Computed values

MoWB2O8 (P-4, tetragonal), 1:1 superlattice by HSE06 hybrid DFT → largest spin moment on one atom 1.591 μB
LaCuSi (P63/mmc, hexagonal) by HSE06 hybrid DFT → volume 21.6 Å³/atom; vs measured: volume = 21.41 Å³/atom (diffraction)
ZnSnAsP (P-4, tetragonal), 2:2 superlattice by HSE06 hybrid DFT → mean electron effective mass 0.07 m_e
CoB (Pnma, orthorhombic) by MN15-L (remark: doubtful: the average over energy may be far from the value at the Fermi level itself, and can even change the other way) → density of states within about 0.4 eV of the Fermi level 0.328 states/eV per atom
AgAuAl2S4 (P3m1, trigonal), 1:1 superlattice by GGA-PBEsol → mean electronic relative permittivity 9.415, long-wavelength refractive index (mean over directions) 3.068
fluorite-type AuAl2 by WC → formation energy -0.42 eV/atom; vs measured: formation enthalpy = -30.2 kcal/mol (298 K)
LaZr2Si (Cmcm, orthorhombic) by HISS → density of states within about 0.4 eV of the Fermi level 0.847 states/eV per atom
CaWO4 (I41/a) by GGA-PBEsol → volume 12.8 Å³/atom; vs measured: volume = 13.03 Å³/atom (diffraction)
CsNaZn2AsP (P4mm), 1 + 1 superlattice by rSCAN (remark: doubtful: it includes the strain energy of another functional's geometry) → formation energy -0.49 eV/atom
NaCuMnTe2 (P3m1, trigonal) by DFT-LDA → net magnetic moment 1.00 μB/atom
Mo3Rh (Pm-3n) by HSE06 hybrid DFT → volume 14.9 Å³/atom
TiMoS2Te2 (P3m1, trigonal) by mBEEF → computed band gap 0.00 eV
Rb2Pb2AsBi (P3m1) by HSE12s (remark: doubtful) → computed band gap 0.44 eV
Ta3Ru (Cmcm) by HSE06 hybrid DFT → formation energy -0.34 eV/atom
Fe3Si (Pm-3n) by r2SCAN meta-GGA (remark: doubtful) → volume 11.6 Å³/atom; vs measured: Fe3Si (Fm-3m): volume = 11.34 Å³/atom (diffraction)
CsRb2Au3As2 (R-3m, rhombohedral) by OFR2 (remark: doubtful) → mean electron effective mass 0.34 m_e